First-principles data

mBJ gives WMoS4 (space group P-6m2, #187) a calculated bandgap of 1.02 eV. As measured, WMoS4 (alloy, P63/mmc) has a band gap of 1.4 eV (photoluminescence at ambient conditions).

DFT-PBE predicts that BaSrZr2O6 (space group P4/mmm, #123) ([100]–[001] shear strain: +6.75%) has a calculated bandgap of 2.93 eV.

rev-vdW-DF2 gives Sc2Y2AlN5 (space group R3m, #160) (same cell size and shape as Sc2In2AlN5) a calculated bandgap of 0.00 eV.

DFT-PBEsol gives an isolated sheet of GeS a calculated bandgap of 2.47 eV.